Simulation summary

Formula & Space group & Method & Lattice parameter a [angstrom] & Cell parameter along the b axis [angstrom] & Unit-cell edge length c [angstrom] & Beta [degrees] & experiment \\
\hline
Ba(N$_{3}$)$_{2}$ & P2$_{1}$/m & DFT (PBE) & 5.514 & 4.422 & 9.792 & 99.11 & a = 5.448, b = 4.399, c = 9.613 Å (single crystal, single-crystal X-ray diffraction, on the paper's own axes) \\